Calculated properties

Calculations on KLiSbTl (R3m, No. 160) with WC yield a volume per atom of 31.4 A^3/atom.
With GGA-PBEsol, we obtain for As2Ga2In2NP (Pm, No. 6) a volume per atom of 21.2 A^3/atom.
Calculations on In2LuN4Sc (P2/m, No. 10) with r²SCAN yield a volume per atom of 12.6 A^3/atom.
With r²SCAN, we obtain for Hf2WC3 (P-3m1) a volume per atom of 11.7 A^3/atom.
With r²SCAN, we obtain for sodium hydrogen fluoride (NaHF2) (R-3m, No. 166) a volume per atom of 11.6 A^3/atom. In experiments on it, the volume is 11.98 Å³/atom (diffraction).
Calculations on AsAu3Te4 (I-42m, No. 121) with PET-OMAD-S (machine-learned potential) yield a volume per atom of 30.3 A^3/atom.
Calculations on Ag2RhSc (I4/mmm, No. 139) with MS2 yield a volume per atom of 16.5 A^3/atom.
With GGA-PBEsol, we obtain for B4 magnesium selenide (-1.2% equibiaxial strain in (10-10)) a volume per atom of 25.9 A^3/atom.
With GGA-PBEsol, we obtain for BaCu2In (R3m, No. 160) a volume per atom of 24.3 A^3/atom.
With PET-OMat-S (machine-learned potential), we obtain for ordered Zn0.25Hg0.75S (P-43m, No. 215) a volume per atom of 25.1 A^3/atom.
Calculations on HfPt2Se8Sn (P2/m, No. 10) with HSE06+D3(BJ) yield a volume per atom of 22.1 A^3/atom.
Calculations on Au2BaCaZn2 (P-3m1, No. 164) with DFT-LDA yield a volume per atom of 22.8 A^3/atom.